DFT results

* trigonal MoSiN2 (P3m1), keeping the MoAlN2 lattice: hybrid DFT (HSE06) computed band gap 0.00 eV
* tetragonal ordered Ta2W0.5Mo0.5 (P4/mmm): PET-OMat-S (machine-learned potential) (remark: without LO-TO splitting) top optical phonon 209 cm-1
* trigonal ZnNbF6 (P312): MS1 density of states within about 0.2 eV of the Fermi level 1.387 states/eV per atom
* tetragonal ZnAc2O4 (I4/mmm): DFT (PBEsol) lowest optical phonon at the zone centre (negative if imaginary) 52.84 cm⁻¹
* rhombohedral Ge3C (R-3m), keeping the Si3C lattice: rVV10 density of states within about 0.2 eV of the Fermi level 0.208 states/eV per atom
* rhombohedral Cd2Zn4S5Se (R3m): vdW-DF-cx computed band gap 1.37 eV
* orthorhombic WO2Cl2 (Pmc2_1), biaxially strained by -3% in the (100) plane: rVV10 computed smallest direct gap 1.489 eV; vs lab value: unstrained WO2Cl2 (Cc): band gap = 2.8 eV (UV-vis diffuse reflectance)
* cubic Hf4PdPt3Ge4 (P-43m): PET-MAD-S 1.6 (machine-learned potential) longitudinal speed of sound in a polycrystal 4.278 km/s, transverse speed of sound in a polycrystal 2.127 km/s, elastic Debye temperature 266.0 K
* B1 NaCl, biaxially strained by +0.8% in the (110) plane: DFT (PBEsol) volume 22.3 Å³/atom; vs lab value: unstrained NaCl (Fm-3m): volume = 22.42 Å³/atom (295 K, diffraction)
* W2TaVC4 (R-3m): DFT (PBEsol) lowest optical phonon at the zone centre (negative if imaginary) 67.84 cm⁻¹
* tetragonal TiPtAg (P4/nmm): N12 volume 16.0 Å³/atom
* 2H-NbS2 (P6_3/mmc), biaxially strained by +2.4% in the (0001) plane: HSE06+D3(BJ) lowest optical phonon at the zone centre (negative if imaginary) 44.59 cm⁻¹
* cubic ScHfW4 (F-43m): mBEEF volume 17.7 Å³/atom
* rhombohedral ordered BiGaS0.5Te2.5 (R3m): r²SCAN+rVV10 lowest optical phonon at the zone centre (negative if imaginary) -39.49 cm⁻¹
* rhombohedral ordered GeS0.5Te0.5 (R3m), at p = 2 GPa: rVV10 (remark: without LO-TO splitting) top optical phonon 214 cm-1
* HfZn2 (P-3m1): WC density of states within about 0.2 eV of the Fermi level 0.351 states/eV per atom
* trigonal Sc2InAl3N6 (P-3m1), biaxially strained by -0.8% in the (0001) plane: hybrid DFT (HSE06) computed smallest direct gap 3.182 eV, energy relative to the unstrained cell 2.530 meV/atom, mean in-plane stress, positive in tension -4.819 GPa
* PbGa2S2Se2 (Cccm): DFT (r2SCAN) computed band gap 2.50 eV
* rhombohedral KRhF6 (R-3): DFT (r2SCAN) mean distance to the nearest neighbour 1.972 Å, lattice constant c 15.43 Å; vs lab value: c = 7.36 Å (powder XRD)
* orthorhombic HfPt (Pmma): DFT (PBEsol) (remark: without LO-TO splitting) top optical phonon 152 cm-1
* orthorhombic HfO2 (Pca2_1), at p = 2.5 GPa: DSH computed band gap 6.96 eV; vs lab value: HfO2 (phase not stated) at ambient pressure: band gap = 5.8 eV
* monoclinic ordered Ga0.75Al0.25P (Pm): DFT (PBEsol) static permittivity 11.9
* trigonal Sn3SSe5 (P3m1): HSE06+D3(BJ) computed smallest direct gap 1.615 eV; vs lab value: Sn3SSe5 (alloy, P-3m1): optical gap = 1.41 eV (300 K, piezoreflectance)
* tetragonal ZnAt2 (I-42d): DFT (PBEsol) bulk modulus 10 GPa